DFT results

compound, space group, case, functional, remark, result, lab value
hafnium platinum silicide HfPtSi, "F-43m, no. 216", -, GW (G0W0@PBE), -, calculated band gap 1.70 eV, -
In₂AlPAs₂, "I-4m2, no. 119", -, PBEsol, -, volume 25.4 Å³/atom, -
L12 HfRh₃, -, -, PBEsol, without LO-TO splitting, top optical phonon 210 cm-1, -
TaSiC₂, "P-4m2, no. 115", -, PBEsol, -, volume 12.2 Å³/atom, -
cubic BAs, F-43m, +2.4% biaxial strain in the (110) plane, PBEsol, -, volume 14.2 Å³/atom, unstrained BAs (F-43m): volume = 13.63 Å³/atom (diffraction)
lithium gold germanide Li₂AuGe, "F-43m, no. 216", -, LDA, -, energy of formation -0.55 eV/atom, -
wurtzite ZnO, "P6₃mc, no. 186", under 4 GPa, PET-OMAD-S (machine-learned potential), -, elastic constant C44 30.63 GPa; Poisson's ratio (Hill average) 0.398; longitudinal speed of sound in a polycrystal 5.934 km/s; transverse speed of sound in a polycrystal 2.446 km/s; elastic Debye temperature 365.1 K, "ZnO (P63mc) at ambient pressure: C44 = 42.47 GPa (single crystal, 300 K), longitudinal speed of sound = 6350 m/s, transverse speed of sound = 2.72 km/s, Debye temperature = 415 K; ZnO (wurtzite, P63mc) at ambient pressure: Poisson's ratio = 0.357 (single crystal, 293 K, Hill average from single-crystal constants, ultrasonic pulse)"
antifluorite K₂Se, "Fm-3m, no. 225", -, GLLB-SC, -, mean electron mass 0.41 m_e, -
AsAlNP, "Pmm2, no. 25", -, rSCAN, -, volume 15.6 Å³/atom, -
A15 Mo3Al, Pm-3n, on the lattice of Mo3Ga, BLYP, -, calculated band gap 0.00 eV, "unstrained Mo3Al (A15, Pm-3n): band gap = 0 eV (a metal, no gap)"
B20 CoSi, "P2₁3, no. 198", under 4.5 GPa, PBEsol, -, volume 10.4 Å³/atom, -
γ-CuTi-type ZrAg, -, -, PBEsol, -, phonon-limited resistivity at 300 K 14.7 μΩ cm, -